First-principles data

NbScO₄ (No. 88)
functional: PBEsol
electron effective mass: 1.77 m₀

TiNbNi2Zn2 (P-3m1), at 20 GPa
functional: GAM
mean atomic volume: 12.4 Å³/atom

Ag₃K₃Sb₂ (No. 166)
functional: HSE06
remark: doubtful
electron effective mass: 0.29 m₀

GeBi₂Te₄ (No. 166)
functional: LDA
remark: without LO-TO splitting
highest-frequency Γ mode without LO–TO splitting: 153 cm^-1
experiment: highest zone-centre phonon = 152 cm⁻¹ (single crystal, 300 K, Raman scattering)

ceria (CeO2) (Fm-3m), -1.5% biaxial strain in the (110) plane
functional: mTASK
calculated band gap Eg: 2.54 eV
experiment: unstrained CeO2 (fluorite, Fm-3m): band gap = 3.2 eV (single crystal, UV-visible absorption)

SrSnHgO2I2 (Cm)
functional: PBEsol
softest optical mode frequency at q = 0 (negative if unstable): 38.15 cm^-1
ε∞ (isotropic average): 6.291
directionally averaged long-wavelength refractive index: 2.508

CTi₂ (No. 164)
functional: LDA
near-Fermi-level density of states (DOS, window half-width ≈ 0.4 eV): 0.855 states/eV per atom

In₄Se₃S (No. 160), +2% biaxial strain in the (0001) plane, other dimensions held
functional: DD-r2SCANH
calculated smallest direct gap: 1.268 eV

GaBNSb (No. 26)
functional: PBEsol
formation energy: -0.04 eV/atom

RhPtMo₂ (No. 65)
functional: MS-PBEl
formation energy: -0.29 eV/atom

NiRuHfSi₂ (No. 119)
functional: PET-OMat-S (machine-learned potential)
formation energy: -0.72 eV/atom

Sb₄O₂S₂TeSe (No. 8), -2% uniaxial strain along [010]
functional: r2SCAN+D3(BJ)
distance from S to its farthest first-shell neighbor: 2.439 Å
mean ε_trans: 0.366 %

PtLa₂Si₃ (No. 44)
functional: LDA
near-Fermi-level density of states (DOS, window half-width ≈ 0.2 eV): 0.460 states/eV per atom

MnBeGeSiAs4 (I-4)
functional: BLYP
magnetic moment: 0.62 Bohr magnetons per atom

GeC₂N₂S₂ (No. 2)
functional: r2SCAN+rVV10
mean atomic volume: 19.0 Å³/atom

CdZnPb2Sb4 (I-4)
functional: SevenNet-l3i5 (machine-learned potential)
C11: 40.54 GPa
C12: 29.14 GPa
C13: 32.10 GPa
C33: 45.24 GPa
C44: 10.03 GPa

Pd₃Pt₆Sc₂Y (No. 12)
functional: PET-OMat-S (machine-learned potential)
transverse sound velocity vt of the polycrystalline aggregate: 2.235 km s⁻¹
Debye temperature derived from elastic moduli: 292.3 K

CsHSe (P21/m)
functional: MACE-MPA-0 (machine-learned potential)
remark: doubtful: it relaxed to a cell whose proportions differ from the given one's by over 8%
mean atomic volume: 32.9 Å³/atom

BiCuAg (No. 216)
functional: HSE06
mean atomic volume: 21.3 Å³/atom

Ga₃AlS₆ (No. 1)
functional: rSCAN
remark: doubtful: it includes the strain energy of another functional's geometry
formation energy: -0.94 eV/atom

Cs2TeCl4I2 (I4/mmm), at 3 GPa
functional: PBEsol
softest optical mode frequency at q = 0 (negative if unstable): 29.03 cm^-1
ε∞ (isotropic average): 5.903
directionally averaged long-wavelength refractive index: 2.430

Mg₂Pb₂S₃Se (No. 25)
functional: evGW0@r2SCAN
calculated smallest direct gap: 1.737 eV

PdLuSi (No. 194)
functional: PBEsol
incompressibility: 122 GPa

TiLuN₂ (No. 166), on the lattice of YTiN2
functional: AM05
near-Fermi-level density of states (DOS, window half-width ≈ 0.2 eV): 0.353 states/eV per atom
avg. Fermi velocity vF: 5.460 10⁵ m/s